First-principles data

crystal  space group  system  functional  remark  result  experiment
InLiO  P4/mmm  -  r2SCAN  -  lowest optical phonon frequency at Γ (imaginary shown as negative) 90.99 cm-1  -
HfGe  Fm-3m  -  PBEsol  -  volume 19.5 A^3/atom  -
TiNbRu2  Fm-3m  at 5 GPa  r2SCAN  -  volume 14.8 A^3/atom  -
rock-salt AgCl  Fm-3m  -1% biaxial strain in the (001) plane  PET-OMat-S (machine-learned potential)  -  volume 21.9 A^3/atom  unstrained AgCl (Fm-3m): volume = 21.33 Å³/atom (diffraction)
IrNi7Si8  Cm, No. 8  -  GFN1-xTB (tight binding)  doubtful: it relaxed to a cell whose proportions differ from the given one's by over 8%  volume 14.1 A^3/atom  -
ordered In0.25Ga0.75Te0.25Se0.75  P3m1, No. 156  +1.5% biaxial strain in the (0001) plane  PET-OMAD-S+D3(BJ) (machine-learned potential)  -  lowest optical phonon frequency at Γ (imaginary shown as negative) 22.60 cm-1  -
HfWO5  Pm, No. 6  +3% biaxial strain in the (100) plane  PET-OMat-S (machine-learned potential)  doubtful  volume 14.8 A^3/atom  -
MgB2HfO6  R-3  -  MACE-MPA-0 (machine-learned potential)  -  volume 10.1 A^3/atom  -
SiGe  Pm  -2% uniaxial strain along [001]  Tersoff (force field)  without LO-TO splitting  ω_max(Γ) 510 cm-1  Si0.5Ge0.5 (diamond-type random alloy, Fd-3m): highest zone-centre phonon = 490 cm⁻¹ (film, 300 K, Raman scattering)
MnFe2Ni9  Cmmm  at 6 GPa  PBEsol  -  volume 10.4 A^3/atom  -
ordered HfS1.5Se0.5  P3m1, No. 156  -  PBE+D3(BJ)  -  volume 22.5 A^3/atom  -
ordered Cd0.4Hg0.4Zn0.2Te  Imm2, No. 44  -  Stillinger-Weber (force field)  without LO-TO splitting  ω_max(Γ) 256 cm-1  -
TiSn2S5Se  P3m1, No. 156  +2.25% uniaxial strain along [0001]  PBE+D3(BJ)  -  a-axis lattice constant 3.592 Å; lattice parameter c 17.67 Å; crystallographic density Dx 4.412 g/cc; mean nearest-neighbour distance 2.538 Å; shortest bond length from Ti to its first coordination sphere 2.436 Å; first-shell Ti bond distance (max.) 2.599 Å  -
cubic BaTiO3  -  -  WC  -  electron effective mass 0.60 m₀  BaTiO3 (phase not stated): electron mass = 10 m_e (smallest effective mass, slightly oxygen-deficient)
Hf2P3I3  Pm, No. 6  -  r2SCAN+D3(BJ)  -  formation enthalpy -0.62 eV per atom  -
Sb2Se2Te  -  two-dimensional crystal, +3% biaxial strain in its plane  PBE  -  average in-plane stress σ2D (+ tensile, − compressive) 2.178 N/m  -
GeCP2H5I3  Amm2, No. 38  -  PBE  -  formation enthalpy 0.07 eV per atom  -
Hf3V5N8  Pmm2, No. 25  -  PET-OMat-S (machine-learned potential)  -  formation enthalpy -1.27 eV per atom  -
K5AgS3  P-62m, No. 189  +3% biaxial strain in the (0001) plane, other dimensions held  PBEsol  without LO-TO splitting  ω_max(Γ) 241 cm-1  -
NaGaSSe  -  two-dimensional crystal, on the lattice of InGaSSe  PBEsol  doubtful  work function 7.36 eV  -
AgCuAl  P3m1, No. 156  -  WC  -  N(E) within ~0.2 eV of EF 0.296 states/eV per atom; mean Fermi velocity ⟨vF⟩ 9.283 10⁵ m/s  -
SnC6  P6/mmm, No. 191  -  PBE  -  formation enthalpy 0.15 eV per atom  -
ReIrCu2N6  R-3, No. 148  -  r2SCAN  -  N(E) within ~0.2 eV of EF 0.579 states/eV per atom  -
CuCoNi2  F-43m  -  SevenNet-l3i5 (machine-learned potential)  without LO-TO splitting  ω_max(Γ) 273 cm-1  -